Simulation summary

compound & space group & system & method & result & expt. \\
\hline
MgHfPt2Sb2 & I-42d & - & r²SCAN & shear modulus 57 GPa; Young's modulus 148 GPa & - \\
Al6As4O15 & #2 & - & r²SCAN & bulk modulus 76 GPa & - \\
Ag2PdO3 & #155 & temperature: 900, bands: hse06, doping: 19 & r²SCAN's bands fitted to HSE06's (with spin-orbit coupling) & band gap of the bands used, in HSE06 with spin-orbit coupling, negative for an overlap 1.29 eV & - \\
6H-gallium(III) phosphide & - & - & r²SCAN & formation energy -0.52 eV/atom & GaP (sphalerite, F-43m): formation enthalpy = -24.4 kcal/mol, or -0.529 eV/atom (298 K, dissociation pressure) \\
diamond cubic Si & Fd-3m & - & PBEsol, with the gap widened to HSE06's & electronic permittivity with the gap widened to HSE06's 11.6; static permittivity with the gap widened to HSE06's 11.6 & - \\
Zn2SnS2Cl4 & #115 & - & r²SCAN+rVV10 & volume 24.6 Å³/atom & - \\
Li2CuSn & #216 & (110) slab & r²SCAN & work function 4.00 eV & - \\
GaSbTe & #166 & - & r²SCAN+D4 & formation energy -0.25 eV/atom & - \\
MgAl2SiO6 & #146 & - & HSE & magnetic moment 0.00 μB/atom & - \\
Ta3W4B2 & #65 & - & r²SCAN & volume 14.1 Å³/atom & - \\
GaZr2NbO8 & #121 & - & DD-r²SCANH with spin-orbit coupling & calculated band gap 4.88 eV & - \\
Ni2Ir3TaO12 & #65 & - & r²SCAN & formation energy -1.36 eV/atom & - \\
Zn3GaSbTe3 & #25 & - & HSE & calculated least direct gap 1.70 eV; calculated band gap with spin-orbit coupling 1.35 eV & - \\
Zr8Ir5Ag3Sn6Sb2 & #217 & - & HSEsol & calculated least direct gap 1.17 eV; calculated band gap with spin-orbit coupling 0.95 eV; density 9.76 g/cm³; energy above competing phases 5 meV/atom & - \\
TlGeTe2 & #113 & - & r²SCAN+rVV10 & density 6.38 g/cm³; energy above competing phases 68 meV/atom; cohesive energy 2.99 eV/atom & - \\
Cu3Al4Si4 & #72 & - & r²SCAN & volume 15.2 Å³/atom & - \\
KTaO3 & Fd-3m & - & r²SCAN & electronic permittivity 4.04; lowest optical vibration at Γ 55 cm⁻¹; highest vibration at Γ, with the longitudinal shift 881 cm⁻¹; mean frequency of the polar vibrations 107 cm⁻¹ & KTaO3 (Pm-3m): electronic permittivity = 4.3 (single crystal, infrared reflectivity) \\
Fe7Ga4Al20 & #200 & - & GGA-PBEsol & shear modulus 67 GPa; Young's modulus 171 GPa & - \\
Ho2Ir & Pnma & - & r²SCAN & Fermi velocity 2.82 10⁵ m/s & - \\
Ba3TaNb5Si4O26 & #8 & - & r²SCAN & density 4.78 g/cm³; energy above competing phases 0 meV/atom; cohesive energy 6.69 eV/atom & - \\
TiVO3 & #148 & - & r²SCAN & shear modulus 90 GPa; Young's modulus 236 GPa & - \\
MgZnAsI & P-3m1 & temperature: 300 & r²SCAN+rVV10 & lattice thermal conductivity in its best direction at 300 K by the Boltzmann equation in r2SCAN 2.74 W/(m K); mean lattice thermal conductivity with one isotope of each element at 300 K by the Boltzmann equation in r2SCAN 2.05 W/(m K); share of the heat-carrying phonons' scattering that is by four-phonon collisions at 300 K by the Boltzmann equation in r2SCAN 9.2 %; free path beyond which half of the heat is carried at 300 K by the Boltzmann equation in r2SCAN 13.8 nm; lattice thermal conductivity along a at 300 K by the Boltzmann equation in r2SCAN 2.74 W/(m K); lattice thermal conductivity along b at 300 K by the Boltzmann equation in r2SCAN 2.74 W/(m K) & - \\
K3Na2AlGe2S8 & #5 & - & HSE & calculated band gap 3.83 eV & - \\
Mg2Ni20GeB6 & #225 & - & r²SCAN & density 7.91 g/cm³; energy above competing phases 6 meV/atom; cohesive energy 5.02 eV/atom; states at Fermi level 0.42 per eV per atom & - \\